Calculated properties

Q: What does DFT-r2SCAN give for tetragonal Pt12AgZn3 (P4/mmm, No. 123)?
A: The ΔH_f is -0.28 eV per atom.

Task: estimate the DFT-r2SCAN result for hexagonal ErAgSi (P-62m, No. 189).
Answer: ΔH_f -0.64 eV per atom

Q: What does r2SCAN+rVV10 give for tetragonal Cs4GeS4 (P42/nmc, No. 137)?
A: The ΔH_f is -1.27 eV per atom.

Q: What does DFT-r2SCAN give for Ba2In2O5 (C2/m)?
A: The ΔH_f is -2.25 eV per atom.

Q: What does DFT-r2SCAN give for orthorhombic Sc2HfS4 (Cmmm, No. 65)?
A: The ΔH_f is -2.05 eV per atom.

Task: estimate the DFT-r2SCAN result for Ca2Ni4Ga3Si (P-4m2).
Answer: ΔH_f -0.47 eV per atom

Q: What does r2SCAN+rVV10 give for monoclinic Li2In2Te3Se (C2, No. 5)?
A: The ΔH_f is -0.81 eV per atom.

Q: What does r2SCAN+rVV10 give for Sc6Bi3Sb2Te (C2/m)?
A: The ΔH_f is -1.04 eV per atom.

Task: estimate the DFT-r2SCAN result for orthorhombic DyPdGa (Pnma, No. 62).
Answer: ΔH_f -0.96 eV per atom

Task: estimate the DFT-r2SCAN result for tetragonal MnNi2PdN (P4/mmm, No. 123).
Answer: ΔH_f -0.26 eV per atom

Task: estimate the r2SCAN+U result for Rb2AcNp2O7 (P21).
Answer: ΔH_f -3.09 eV per atom

Q: What does r2SCAN+rVV10 give for tetragonal Ta2Se8I (I422, No. 97)?
A: The ΔH_f is -0.58 eV per atom.

Task: estimate the DFT-r2SCAN result for orthorhombic La5IrSn2 (Pbam, No. 55).
Answer: ΔH_f -0.85 eV per atom

Task: estimate the r2SCAN+U result for tetragonal Ba4Fe3MoO12 (P4/mmm, No. 123).
Answer: ΔH_f -2.42 eV per atom

Q: What does r2SCAN+rVV10 give for monoclinic C14H15NO5S (Cc, No. 9)?
A: The ΔH_f is -0.31 eV per atom.

Task: estimate the DFT-r2SCAN result for monoclinic TaVGe4 (C2/m, No. 12).
Answer: ΔH_f -0.10 eV per atom

Task: estimate the DFT-r2SCAN result for monoclinic EuZnB5O10 (P21/c, No. 14).
Answer: ΔH_f -2.62 eV per atom

Q: What does DFT-r2SCAN give for tetragonal Ti2WFe (P4/mmm, No. 123)?
A: The ΔH_f is -0.02 eV per atom.

Q: What does r2SCAN+U give for triclinic BaCu(SeO4)2 (P-1, No. 2)?
A: The ΔH_f is -1.35 eV per atom.

Task: estimate the DFT-r2SCAN result for cubic ScMgRuPt (F-43m, No. 216).
Answer: ΔH_f -0.73 eV per atom

Task: estimate the DFT-r2SCAN result for Nb5Ni (Cmmm).
Answer: ΔH_f 0.03 eV per atom

Q: What does DFT-r2SCAN give for tetragonal Nb5GaSi2 (I4/mcm, No. 140)?
A: The ΔH_f is -0.66 eV per atom.

Q: What does DFT-r2SCAN give for tetragonal La2HfN2S2 (I4/mmm, No. 139)?
A: The ΔH_f is -2.18 eV per atom.

Q: What does DFT-r2SCAN give for orthorhombic Ta6Si5 (Ibam, No. 72)?
A: The ΔH_f is -0.52 eV per atom.

Task: estimate the DFT-r2SCAN result for VMn6Ge (P4/mmm).
Answer: ΔH_f -0.11 eV per atom

Q: What does DFT-r2SCAN give for cubic Rh4BiSb12 (Im-3, No. 204)?
A: The ΔH_f is -0.33 eV per atom.

Q: What does DFT-r2SCAN give for hexagonal Sc6GaBi2 (P-62m, No. 189)?
A: The ΔH_f is -0.63 eV per atom.

Q: What does DFT-r2SCAN give for rhombohedral Sr3Cu2Al7 (R-3m, No. 166)?
A: The ΔH_f is -0.29 eV per atom.

Task: estimate the r2SCAN+rVV10 result for monoclinic Na3YPu2Se6 (C2/m, No. 12).
Answer: ΔH_f -1.84 eV per atom

Experiment gives HfRh (Pm-3m) a formation enthalpy of -0.9929 eV/atom (experimental value quoted from Topor and Kleppa).
Q: What does DFT-r2SCAN give for HfRh (Pm-3m)?
A: The ΔH_f is -0.88 eV per atom.

Q: What does r2SCAN+U give for orthorhombic NaMn2VF8 (Cmmm, No. 65)?
A: The ΔH_f is -3.05 eV per atom.

Q: What does DFT-r2SCAN give for orthorhombic La2PtSi3 (Fmmm, No. 69)?
A: The ΔH_f is -1.10 eV per atom.